First-principles data

Within HSE06 hybrid DFT, InGaS3 (Cmc21) is found to have a computed smallest direct gap of 3.02 eV, a ρ of 3.82 g/cm3 and an energy relative to the most stable decomposition products of 9 meV/atom. When InGaS3 (P61) is measured, the band gap is 2.73 eV (imaging spectroscopic ellipsometry).

monoclinic SnGeS₃ (P2₁/c) was studied in HSE06 hybrid DFT, where its computed smallest direct gap equals 2.34 eV. Experiment gives it a band gap of 2.23 eV.

tetragonal BaLi₂GeSe₄ (I4̄2m) was studied in HSE06 hybrid DFT, where its computed smallest direct gap equals 2.27 eV. Measurements on BaLi2GeSe4 (I-42m) find a band gap of 2.4 eV (tetragonal).

Within HSE06 hybrid DFT, orthorhombic Hf₂N₂Te (Immm) is found to have a computed smallest direct gap of 1.68 eV.

hexagonal Sn₃BaO₄ (P6̄2c) was studied in HSE06 hybrid DFT, where its computed smallest direct gap equals 2.57 eV.

Within HSE06 hybrid DFT, Li2GeF6 (P-31m) is found to have a computed smallest direct gap of 9.00 eV.

PdO2 (P-3m1) was studied in HSE06 hybrid DFT, where its computed smallest direct gap equals 2.83 eV.

rhombohedral ThBi₂O₅ (R3̄m) was studied in r²SCAN+rVV10, where its computed smallest direct gap equals 2.21 eV.

Within HSE06 hybrid DFT, rhombohedral KPF₆ (R3̄) is found to have a computed smallest direct gap of 10.09 eV.

monoclinic Ba₂CaO₆ (C2/m) was studied in HSE06 hybrid DFT, where its computed smallest direct gap equals 3.98 eV.

rhombohedral LuNaS₂ (R3̄m) was studied in HSE06 hybrid DFT, where its computed smallest direct gap equals 4.34 eV.

wurtzite CuI (P6₃mc) was studied in HSE06 hybrid DFT, where its computed smallest direct gap equals 2.76 eV. In the lab, CuI (sphalerite, F-43m) shows a band gap of 3.06 eV (298 K).

Within HSE06 hybrid DFT, tetragonal Th₃GeO₈ (I4̄2m) is found to have a computed smallest direct gap of 6.09 eV.

trigonal Ti₂PbO₆ (P3̄1m) was studied in HSE06 hybrid DFT, where its computed smallest direct gap equals 2.90 eV.

Within HSE06 hybrid DFT, rhombohedral KClF₆ (R3̄m) is found to have a computed smallest direct gap of 4.41 eV.

Ra2SrTeO6 (Fm-3m) was studied in HSE06 hybrid DFT, where its computed smallest direct gap equals 4.97 eV.

Within r2SCAN meta-GGA, tetragonal Gd₃O₄I (I4̄m2) is found to have a computed smallest direct gap of 3.06 eV.

rhombohedral BiSr₂I (R3̄m) was studied in HSE06 hybrid DFT, where its computed smallest direct gap equals 1.58 eV.

monoclinic BiCa₂F (P2₁/c) was studied in HSE06 hybrid DFT, where its computed smallest direct gap equals 1.56 eV.

rutile GeO₂ (P4₂/mnm) was studied in HSE06 hybrid DFT, where its computed smallest direct gap equals 3.81 eV. Experimentally, it has a band gap of 4.68 eV (rutile, 10 K, optical absorption).

monoclinic VRb₃O₄ (P2₁/m) was studied in HSE06 hybrid DFT, where its computed smallest direct gap equals 5.49 eV.

orthorhombic Ag₃PS₄ (Pmn2₁) was studied in HSE06 hybrid DFT, where its computed smallest direct gap equals 2.35 eV. When it is measured, the band gap is 2.43 eV (powder, diffuse reflectance).

Within HSE06 hybrid DFT, orthorhombic VNa₃O₄ (Pmn2₁) is found to have a computed smallest direct gap of 5.82 eV.

Within r2SCAN meta-GGA, NaLuO2 (R-3m) is found to have a computed smallest direct gap of 4.42 eV.